{"compound": "La2Co2Si3Ge3", "space_group": "Pmn21", "system": "2 + 2 superlattice", "method": "PET-OMat-S (machine-learned potential)", "compression modulus [GPa]": 101}
{"compound": "RuCoCuAl", "space_group": "P4mm, No. 99", "method": "vdW-DF-cx", "remark": "doubtful: it includes the strain energy of another functional's geometry", "ΔEf [eV atom⁻¹]": -0.06}
{"compound": "BaSrOTe", "space_group": "Pma2, No. 28", "system": "(2+2) SL", "method": "HSE06", "calculated band gap Eg [eV]": 2.72}
{"compound": "MoWIr2Co4", "space_group": "Cm, No. 8", "system": "(2+2) SL", "method": "r2SCAN", "DOS within ~0.4 eV of EF [states/eV per atom]": 0.608, "spin polarization ratio near the Fermi energy [%]": -2.13, "largest single-site spin moment (m_max) [Bohr magnetons]": 1.293}
{"compound": "TiSnO4", "space_group": "Pca21, No. 29", "system": "(2+2) SL", "method": "HSE06+BSE", "lowest direct exciton binding energy [eV]": 0.758, "E_opt (first bright exciton) [eV]": 3.854, "reflectance R at λ = 589 nm [%]": 15.77, "index of refraction n for 589 nm light": 2.317}
{"compound": "BaSrNi2Zn2Si2Ge2", "space_group": "P2", "system": "2 + 2 superlattice", "method": "PET-OMat-S (machine-learned potential)", "compression modulus [GPa]": 69}
{"compound": "NiO2", "system": "sheet, two layers, turned 180°, O over Ni", "method": "LDA", "electron affinity [eV]": 7.16}
{"compound": "RhAuCd2In2", "space_group": "P4/mmm, No. 123", "system": "(2+2) SL", "method": "HSE06", "ΔEf [eV atom⁻¹]": -0.25}
{"compound": "CuAl2-type Mo2B", "method": "r2SCAN", "crystallographic density Dx [g/cm³]": 9.242, "average nearest-neighbour interatomic distance [Å]": 2.375, "length of lattice vector a [Å]": 5.540, "lattice parameter c [Å]": 4.747, "average distance between Mo and its 15 nearest neighbours [Å]": 2.752, "measured": "density 9.26 g/cm³ (tetragonal), a = 5.54, c = 4.74 Å (CuAl2 type (C16))"}
{"compound": "rock salt CdTe", "space_group": "Fm-3m, No. 225", "method": "TPSS", "reflectance R at λ = 589 nm [%]": 43.25, "index of refraction n for 589 nm light": 4.555, "optical extinction coefficient at a wavelength of 589 nm": 1.116, "index of refraction n for 193 nm light": 1.652, "optical extinction coefficient at a wavelength of 193 nm": 2.087, "measured": "CdTe (F-43m): refractive index 2.67 (at 2000 nm)"}
{"compound": "BaPdRuSiGe", "space_group": "C222", "system": "2 + 2 superlattice", "method": "PBEsol", "ΔEf [eV atom⁻¹]": -0.64}
{"compound": "Ta2Nb5V5", "space_group": "P2/c", "system": "2 + 2 superlattice", "method": "PET-OMat-S (machine-learned potential)", "V/N [Å3/atom]": 16.4}
{"compound": "HfZrTeSe", "space_group": "Pm", "system": "1 + 1 superlattice", "method": "LAK", "remark": "doubtful: it includes the strain energy of another functional's geometry", "ΔEf [eV atom⁻¹]": -0.89}
{"compound": "MgAs2", "space_group": "I4122", "method": "HSEsol", "V/N [Å3/atom]": 23.5}
{"compound": "Cd4MgHgSe4Te2", "space_group": "Pmm2, No. 25", "system": "(1+1) SL", "method": "HSE06", "V/N [Å3/atom]": 30.7}
{"compound": "BaSr3In4As2P2", "space_group": "I4mm, No. 107", "system": "(1+1) SL", "method": "PBEsol+D3(BJ)", "remark": "doubtful: it includes the strain energy of another functional's geometry", "ΔEf [eV atom⁻¹]": -0.67}
{"compound": "Al2SbAs", "space_group": "P-3m1, No. 164", "system": "(2+2) SL", "method": "PET-OMAD-S (machine-learned potential)", "shear modulus (VRH average) [GPa]": 27.84, "VRH Young's modulus [GPa]": 73.89, "Poisson's ratio νH in the Hill approximation": 0.327, "longitudinal sound velocity vl (polycrystalline) [km s⁻¹]": 4.612, "S-wave velocity of the polycrystalline material [km s⁻¹]": 2.339, "θD from elastic constants [K]": 285.5}
{"compound": "Li2TaNbO4", "space_group": "P-3m1, No. 164", "system": "(2+2) SL", "method": "TASK", "direction-averaged hole mass mh (harmonic mean) [m_e]": 0.834}
{"compound": "BaPtGaSn2", "space_group": "I4mm, No. 107", "method": "r2SCAN+SOC", "DOS within ~0.4 eV of EF [states/eV per atom]": 0.358}
{"compound": "CdGeN2", "space_group": "I-42d", "method": "TM", "V/N [Å3/atom]": 13.1}
{"compound": "Cu3Au-type Pt3Sn", "method": "PET-OMat-S (machine-learned potential)", "V/N [Å3/atom]": 16.7, "measured": "volume 16.00 Å³/atom (diffraction)"}
{"compound": "TaNbCSe2", "system": "two-dimensional structure, two monolayers in the same orientation, selenium above selenium", "method": "r2SCAN+D3(BJ)", "remark": "doubtful", "electron work function [eV]": 5.14}
{"compound": "NiAl2", "space_group": "Fm-3m, No. 225", "method": "LDA", "ΔEf [eV atom⁻¹]": -0.47}
{"compound": "Sr4CuAuBi2", "space_group": "P4/nmm", "system": "2 + 2 superlattice", "method": "HSE06", "crystallographic density Dx [g/cm³]": 6.723, "average nearest-neighbour interatomic distance [Å]": 3.451, "length of lattice vector a [Å]": 5.640, "lattice parameter c [Å]": 15.98, "average distance between Au and its 8 nearest neighbours [Å]": 3.455, "average distance between Cu and its 8 nearest neighbours [Å]": 3.456}